ordered TiI0.5Cl0.5Br2 (space group Pm) was studied in LDA (remark: doubtful: it includes the strain energy of another functional's geometry), where its energy of formation equals -1.54 eV per atom.
Within HSE06, M-YTaO4 (space group C2/c) is found to have an energy of formation of -3.40 eV per atom. In experiments on it, the formation enthalpy is -2067 kJ/mol (powder, 298 K, oxide melt solution calorimetry).
RuPSe (space group P21/c) (+0.75% biaxial strain in the (001) plane) was studied in PBEsol+DMFT, where its largest lasting moment of a d shell in the paramagnet equals 0.000 μB and its largest instantaneous moment of a d shell equals 1.430 μB.
Within PBEsol+SOC, Ti3Nb2Pd (space group P4/mmm) (remark: doubtful: it includes the strain energy of another functional's geometry) is found to have an energy of formation of -0.20 eV per atom.
Within HSE06, WNb2HfO10 (space group P4mm) is found to have a volume of 14.4 Å³ per atom.
Li3TlKI5 (space group Cm) was studied in PBEsol, where its bulk modulus equals 15 GPa.
Within r2SCAN, TiCu4 (space group I4/m) is found to have an energy of formation of -0.09 eV per atom. As measured, TiCu4 (Pnma) has a formation enthalpy of -27.65 kJ/mol (calorimetry).
ordered Cd0.75Hg0.25Te (space group R3m) was studied in HSE12, where its calculated band gap equals 1.19 eV. Experimentally, Cd0.75Hg0.25Te (alloy, F-43m) has an optical gap of 1.15 eV (film, electrodeposited as x = 0.72, annealed at 300 C with Hg loss, optical absorption).
Within r2SCAN, Sc3S4 (space group I4/mmm) (-0.8% (100) biaxial strain) is found to have a lattice constant c of 10.18 Å, a density of 3.212 g/cm³, a mean distance to the nearest neighbour of 2.547 Å, a shortest distance from S to its first shell of neighbours of 2.542 Å, a longest distance from S to its first shell of neighbours of 2.598 Å and a strain normal to the (100) plane of 0.234 %.
Cs4Na2Li2Te3Se (space group Fmm2) was studied in PET-OMat-S (machine-learned potential), where its energy of formation equals -1.06 eV per atom.
CrB3 (space group R-3m) was studied in LDA (remark: doubtful: the average over energy may be far from the value at the Fermi level itself, and can even change the other way), where its density of states within about 0.2 eV of the Fermi level equals 0.170 states/eV per atom.
Within HSE12s, Al2Co (space group Cmcm) is found to have an elastic Debye temperature of 615.9 K.